DFT-HSE06 predicts that Li3ScAs2 [No. 164] (remark: doubtful) has a computed E_g of 0.3 eV.

DFT-HSE06 gives Ba3P2S8 [No. 166] a computed E_g of 2.7 eV.

B3PW91 predicts that SiSn [No. 187] (+0.8% (0001) biaxial strain) has a computed E_g of 0.9 eV.

r2SCAN+rVV10 gives LuLaC2 [No. 166] (fixed LuLaO2 cell) a computed E_g of 0.0 eV.

r2SCAN+D3(BJ) predicts that ZrSn2S5Se [P3m1] has a computed E_g of 1.0 eV.

HSEsol gives wurtzite GaP [P63mc] a computed E_g of 2.1 eV. Experimentally, GaP (P63mc) has a band gap of 2.19 eV (nanostructure, film, 10 K, photoluminescence excitation).

r2SCANh gives CaCN2 [No. 166] a computed E_g of 4.7 eV.

DFT-PBEsol predicts that AgHg2GaO4 [No. 121] has a computed E_g of 0.0 eV.

HISS gives Ir6Zn3ZrAl2 [Immm] (+1.5% biaxial strain in the (100) plane) a computed E_g of 0.0 eV.

DFT-HSE06 gives MgHgZnSe3 [No. 156] a computed E_g of 1.2 eV.

DFT-HSE06 gives V2AlC MAX phase [No. 194] (-1.5% (11-20) biaxial strain) a computed E_g of 0.0 eV. Experiment gives unstrained V2AlC (MAX phase, P63/mmc) a band gap of 0 eV (a metal, no gap).

DFT-HSE06 gives In7P6Sb [R3m] (+1.5% shear strain between [1-100] and [11-20]) a computed E_g of 0.0 eV.